Computed values

ZrWO5 (Pm) by DFT (r2SCAN) (remark: doubtful) => electron effective mass 0.76 electron masses
GeSb₂Te₄ (GST124), free-standing 2D crystal, biaxially strained in plane by +1.5% by HSE06@PBE => calculated smallest direct gap 0.849 eV
Gd₂O₃ (gadolinia) (P6/mmm, #191) by MACE-MPA-0 (machine-learned potential) => volume 19.9 Å³ per atom; vs expt.: Gd2O3 (Ia-3): volume = 15.70 Å³/atom (diffraction)
Ba₃Ru₂O₇ (I4/mmm, #139), [001] axis strained by +2%, remaining dimensions unchanged by MACE-MPA-0 (machine-learned potential) => energy relative to the unstrained cell 3.128 meV/atom, uniaxial stress, positive in tension 3.142 GPa